Compound, Space group, Case, observed, Method, Remark, Result
CoPt2Ni2, No. 107, -, -, PBEsol, -, a 2.651 angstrom; cell length c 17.68 angstrom; calculated density 15.14 g cm⁻³; average nearest-neighbor distance ⟨dNN⟩ 2.538 angstrom
Rh2ZnGe, No. 225, -, -, PBEsol, -, average volume per atom 13.3 Å³/atom
SnPt3Ge2, P6/mmm, on the lattice of SnCo3Ge2, -, r²SCAN+rVV10, -, electronic density of states near the Fermi level (within about 0.2 eV) 0.471 states/eV per atom
MgZnO2, P-4m2, at 20 GPa, "MgZnO2 (alloy, P63mc): band gap = 4.5 eV (film)", HSE06, -, theoretical Eg (direct) 4.125 eV
In3Al2As2Sb3, R3m, -, -, HSE06, -, average volume per atom 30.0 Å³/atom
LiTiRhSn, No. 216, -, -, LDA, -, average volume per atom 14.6 Å³/atom
Hf3NbS8, No. 164, -, -, r²SCAN+rVV10, -, calculated density 5.679 g cm⁻³; average nearest-neighbor distance ⟨dNN⟩ 2.508 angstrom; a 7.131 angstrom; cell length c 5.875 angstrom; average nearest-neighbor distance at the 6-coordinate Hf site 2.536 angstrom
BaCaGeS4, No. 11, -, -, mTASK, -, theoretical band gap 3.85 eV
LaSeO3Cl, No. 11, -, -, AM05, -, theoretical band gap 4.67 eV
MgScCu2Ag2, Imm2, -, -, HSE06, -, vL (polycrystal) 4.688 km/s; transverse wave speed cT in a polycrystalline solid 2.553 km/s; θD from elastic constants 328.6 K
Hf2RuCu, No. 225, -, -, optB88-vdW, -, formation energy from the elements -0.45 eV atom⁻¹
Sc4TiVNi6, No. 12, at 5 GPa, -, HISS, -, electronic density of states near the Fermi level (within about 0.4 eV) 0.392 states/eV per atom
Mg3ZnO4, No. 187, -, -, PET-OMat-S (machine-learned potential), -, average volume per atom 11.5 Å³/atom
Ta2AlGaB2, No. 6, -, -, r2SCAN, -, electronic density of states near the Fermi level (within about 0.4 eV) 0.330 states/eV per atom; highest Γ-point phonon frequency of the simulation cell 824.6 cm⁻¹; mixing energy relative to TaAlB and TaGaB in the Cmcm structure -4.468 meV atom⁻¹
LiTiRhGe, No. 216, -, -, PBEsol, doubtful: two programs disagree under PBEsol, mh* (harmonic average over directions) 1.054 m0
HRhS2, Pmn21, -, -, r²SCAN+rVV10, -, mh* (harmonic average over directions) 0.884 m0
Ga3AlN2P2, P3m1, -, -, HSE06, "doubtful: differences from other cells or methods may come from unequal k-meshes, smearings or other settings; without LO-TO splitting", maximum zone-center phonon frequency (no LO-TO splitting) 655 cm⁻¹
Ba6TiO8, Fm-3m, -, -, r2SCAN, -, calculated density 5.494 g cm⁻³; average nearest-neighbor distance ⟨dNN⟩ 2.381 angstrom; a 10.65 angstrom; average nearest-neighbor distance at the 6-coordinate Ti site 2.058 angstrom
CaIrGe3, No. 107, -, -, PBEsol, -, "wavenumber of the lowest-lying optical phonon at the Brillouin zone centre (negative if imaginary) 92.78 cm⁻¹; ρab (phonon-limited, 300 K) 35.15 uOhm cm; phonon-limited resistivity along the c axis at 300 K 22.97 uOhm cm; electron-phonon coupling strength λ 0.471; conduction-electron mean free path at 300 K 7.102 nm"
Ti3In5, No. 47, -, -, PBEsol, -, wavenumber of the lowest-lying optical phonon at the Brillouin zone centre (negative if imaginary) 79.45 cm⁻¹
K2CuI, Cmcm, -, -, LDA, -, average volume per atom 35.4 Å³/atom
CdSn2I6, No. 12, -0.5% uniaxial strain along [100], -, rVV10, -, energy difference ΔE with respect to the unstrained lattice 0.061 meV atom⁻¹; axial stress under uniaxial loading (tensile positive) -0.084 GPa
VNb2, I4/mmm, -, -, rev-vdW-DF2, without LO-TO splitting, maximum zone-center phonon frequency (no LO-TO splitting) 205 cm⁻¹
LaPdAs, No. 194, -, -, HSE06, -, electronic density of states near the Fermi level (within about 0.2 eV) 0.225 states/eV per atom
MgScCu4, No. 216, +2% uniaxial strain along [111], -, HSE06, -, average volume per atom 15.0 Å³/atom
SrNi3Si2, No. 191, -, -, SevenNet-0 (machine-learned potential), -, formation energy from the elements -0.55 eV atom⁻¹
RbScSe2, R-3m, -, -, PBEsol, -, θD from elastic constants 268.6 K
TiHfGaAl, Pmmm, -, -, WC, -, electronic density of states near the Fermi level (within about 0.2 eV) 0.736 states/eV per atom; mean Fermi velocity ⟨vF⟩ 4.325 10⁵ m/s
mercuric cyanamide, No. 122, -, HgCN2 (P21/c): volume = 15.25 Å³/atom (diffraction), PBEsol, -, average volume per atom 16.0 Å³/atom
Mn2CoZn, No. 99, at 5 GPa, -, HSE06, doubtful: it relaxed to a cell whose proportions differ from the given one's by over 8%, electronic density of states near the Fermi level (within about 0.2 eV) 0.323 states/eV per atom; spin polarisation near the Fermi level -18.35 %; largest single-site spin moment (m_max) 4.338 μ_B
ZnInGaSe3Te, No. 1, -, -, PBEsol, -, average volume per atom 26.8 Å³/atom
BaAuInGe2, No. 107, -, -, MACE-MPA-0 (machine-learned potential), -, bulk modulus B 53 GPa